Computed values

MACE-MPA-0 (machine-learned potential) predicts that InO₄V (space group I4₁/a) has a bulk modulus B_0 of 129 GPa. When InO4V (Cmcm) is measured, the bulk modulus is 69 GPa (powder, synchrotron X-ray diffraction in a diamond-anvil cell).
r2SCAN meta-GGA predicts that CaYS2 (space group C2/m) has a bulk modulus B_0 of 79 GPa.
DFT (PBEsol) predicts that In₃La₃Rh₂ (space group P6̄2m) has a bulk modulus B_0 of 75 GPa.
SevenNet-0 (machine-learned potential) gives Ca₂CuMg₂ (space group R3̄m) a bulk modulus B_0 of 33 GPa.
GFN1-xTB (tight binding) gives Ge₇Si₃Sn₂ (space group Cm) a bulk modulus B_0 of 66 GPa.
r2SCAN meta-GGA gives HfSb₃ (space group Cmcm) a bulk modulus B_0 of 81 GPa.
r2SCAN meta-GGA predicts that LaO₈Ta₂Y (space group C2) has a bulk modulus B_0 of 151 GPa.
r2SCAN meta-GGA predicts that Mo2W3Al (space group Cm) has a bulk modulus B_0 of 256 GPa.
DFT (PBEsol) predicts that Co₅Ga₄Mg (space group P4/mmm) has a bulk modulus B_0 of 170 GPa.
DFT (PBEsol) predicts that Co₃Fe₅Pd₂ (space group P4/mmm) has a bulk modulus B_0 of 200 GPa.
DFT (PBEsol) predicts that La2Ni2Ga (space group C2/c) has a bulk modulus B_0 of 82 GPa.
HSE06 hybrid DFT predicts that MgCd3TeSe3 (space group R3m) has a bulk modulus B_0 of 47 GPa.